Computed values

AlPdSrSi2 (space group I-4m2, #119) was studied in BEEF-vdW, where its ΔEf equals -0.6 eV atom⁻¹.

As measured, BaSnO3 (perovskite, Pm-3m) has a band gap of 3.1 eV. Within DD-RSH-CAM, BaSnO3 (space group Pnma) is found to have a calculated band-gap energy of 5.8 eV.

Within HISS, Zn2Pd2MgSr (space group P-3m1, #164) is found to have a calculated band-gap energy of 0.0 eV.

Within PET-OMat-S (machine-learned potential), ordered In0.2Ga0.8As (space group I-4m2, #119) is found to have an atomic volume of 25 Å3/atom.

ordered BaS0.25Se0.75 (space group Cmmm, #65) was studied in HSE06, where its calculated band-gap energy equals 2.9 eV.

Sn2ZrS5Se (space group P3m1, #156) was studied in r2SCAN+D3(BJ), where its unit cell dimension a equals 3.690 Å, its c lattice constant equals 17.88 Å, its crystallographic density Dx equals 4.473 g/cm3 and its ⟨dNN⟩ equals 2.585 Å.

Within PBEsol, NbTiB4 (space group Pmmm, #47) (superlattice with a 1 + 1 repeat) is found to have a calculated band-gap energy of 0.0 eV.

Within PBEsol, SnGeTe (space group P4/nmm, #129) is found to have a compression modulus of 45 GPa.

Within PBEsol, InLiS2 (space group P-3m1, #164) is found to have a ΔEf of -0.9 eV atom⁻¹.

Within HSE06, HgPb5Te6 (space group C2/m, #12) (remark: doubtful: so small a gap may close between the k-points) is found to have a calculated band-gap energy of 0.1 eV.

MoZrN (space group P31m, #157) was studied in PET-OMat-S (machine-learned potential), where its shear modulus (VRH average) equals 103.5 GPa, its Hill Young's modulus EH equals 267.9 GPa, its stiffness matrix element C11 equals 359.7 GPa, its stiffness matrix element C12 equals 125.3 GPa, its stiffness matrix element C13 equals 161.2 GPa and its stiffness matrix element C33 equals 338.6 GPa.

SnZr3O8 (space group Cm, #8) was studied in optPBE-vdW, where its atomic volume equals 15 Å3/atom.

Within Stillinger-Weber (force field), HgS (space group P63mc, #186) is found to have a lowest zone-centre optic mode frequency (negative when imaginary) of 20.36 cm-1.

Cd2PbTe3 (space group Cc, #9) was studied in r²SCAN, where its atomic volume equals 38 Å3/atom.

Within LDA, WH (space group P63/mmc, #194) (ε_biax = -3% in the (0001) plane) is found to have a density of states within about 0.2 eV of the Fermi energy of 0.354 states/eV per atom, an average vF of 5.041 10⁵ m/s, an energy relative to the unstrained structure of 31.14 meV per atom and an average in-plane normal stress (+ tensile, − compressive) of -20.38 GPa.

Within HSE06, ZrV2C2 (space group Immm) is found to have a density of states within about 0.2 eV of the Fermi energy of 0.276 states/eV per atom, a shear modulus (VRH average) of 155.3 GPa, a Hill Young's modulus EH of 370.5 GPa, a Poisson's ratio from the Hill-averaged bulk and shear moduli of 0.193, a longitudinal wave velocity of the polycrystalline aggregate of 8.267 km/s and a vt (polycrystal) of 5.100 km/s.

Ba2CaSrTaNbO9 (space group P3m1) was studied in r2SCAN+D3(BJ), where its electron effective mass m* equals 0.95 m_e.

Within AM05, Al3InAs2P2 (space group P3m1, #156) is found to have a calculated minimum direct band gap of 1.447 eV.

Bi2YLa (space group R-3m, #166) (ε_biax = -0.5% in the (10-10) plane) was studied in r2SCAN+SOC, where its atomic volume equals 34 Å3/atom.

Ba2CuZnSn2 (space group P-6m2) was studied in PET-OMAD-S (machine-learned potential), where its atomic volume equals 30 Å3/atom.

Within PBE0-1/3, GaSc2N3 (space group P-3m1, #164) (ε_biax = -0.5% in the (0001) plane) is found to have a calculated band-gap energy of 3.2 eV.

As measured, Cd2GeO4 (Pnma) has a volume of 13.54 Å³/atom (diffraction). Within HSE06, Cd2GeO4 (space group I-42m, #121) is found to have an atomic volume of 16 Å3/atom.

Nb5Mo3 (space group P4/mmm) was studied in WC, where its density of states within about 0.2 eV of the Fermi energy equals 0.768 states/eV per atom.

Al3In2CuSc3 (space group P-62m, #189) was studied in PBEsol, where its ΔEf equals -0.4 eV atom⁻¹.

Al2RuTi (space group P-6m2, #187) was studied in PET-OMAD-S (machine-learned potential), where its compression modulus equals 131 GPa.

Within vdW-DF-C09, Pt9Ti2Hf (space group P-3m1, #164) is found to have a density of states within about 0.4 eV of the Fermi energy of 0.584 states/eV per atom.

Within HSEsol, NiPt2Fe (space group P4/mmm, #123) ([001] axis strained uniaxially by -0.75%) is found to have an atomic volume of 13 Å3/atom.

AlPdCaGe (space group R3m, #160) was studied in PBEsol, where its Debye temperature (elastic) equals 321.1 K.

Within r²SCAN, AlPt2Mo4Nb (space group P-4m2, #115) is found to have a density of states within about 0.2 eV of the Fermi energy of 0.780 states/eV per atom.

Within r2SCAN+D3(BJ), GaCl3 (space group P-1, #2) (pressurized to 3 GPa) (remark: doubtful) is found to have a ⟨dNN⟩ of 2.142 Å, a minimum distance from Ga to its nearest neighbors of 2.099 Å and a longest Ga bond length in the first coordination shell of 2.362 Å.

ScMgTlCl6 (space group P312, #149) was studied in r2SCAN+SOC (remark: doubtful), where its electron effective mass m* equals 2.48 m_e.

Within SevenNet-0 (machine-learned potential), Zn5S2SeTe2 (space group Cm) (-2% biaxial strain in the (001) plane) is found to have an energy relative to the unstrained structure of 4.168 meV per atom and an average in-plane normal stress (+ tensile, − compressive) of -1.376 GPa.